We ran r²SCAN+D4 on GaS in R3m and found that its density is 3.92 g/cm³ and its energy above competing phases is -92 meV/atom. Experiment gives GaS (hexagonal, P63/mmc) a density of 3.8 g/cm³ (298 K).

We ran HSE on olivine-type BeAl2O4 and found that its computed band gap is 8.4 eV. As measured, it has a band gap of 9.0 eV (single crystal, 300 K, estimate from VUV reflection and luminescence excitation spectra).

We ran perturbation theory (r²SCAN) on Bi3 In1 Se6 in R3m and found that its electronic permittivity, as AMSET was given it is 13.9.

We ran Boltzmann equation in r²SCAN+rVV10, with Cl's mass set to 127 on Cl3 Se1 W1 in C2/m (temperature: 300, mass of: Cl, mass: 127.0) (remark: relaxed again to an a axis 11% shorter than its try's) and found that its mean lattice thermal conductivity at 300 K by the Boltzmann equation in r2SCAN, with one element's mass changed is 2.12 W/(m K), its lattice thermal conductivity in its best direction at 300 K by the Boltzmann equation in r2SCAN, with one element's mass changed is 5.06 W/(m K), its lattice thermal conductivity in its worst direction at 300 K by the Boltzmann equation in r2SCAN, with one element's mass changed is 0.59 W/(m K), its ratio of the best direction's lattice thermal conductivity to the worst's at 300 K by the Boltzmann equation in r2SCAN, with one element's mass changed is 8.53, its mean lattice thermal conductivity with one isotope of each element at 300 K by the Boltzmann equation in r2SCAN, with one element's mass changed is 2.18 W/(m K) and its mean width of the phonons, as a share of their frequency, at 300 K by the Boltzmann equation in r2SCAN, with one element's mass changed is 1.56 %.

When Al2 B2 Mn3 in Cmmm is calculated with time-dependent r²SCAN, the main peak of electron energy loss by TDDFT is 21.2 eV.

When a (130)-oriented surface of As2 In1 Se6 in C2/c is calculated with r²SCAN+rVV10, the surface energy is 0.2 J/m2.

When O6 Rb2 Te1 Ti1 in R3 is calculated with r²SCAN+rVV10, the computed band gap is 2.8 eV.

We ran r²SCAN+rVV10 on a (10-10)-oriented surface of As2 Ba3 P1 in P-62m and found that its surface energy is 0.8 J/m2.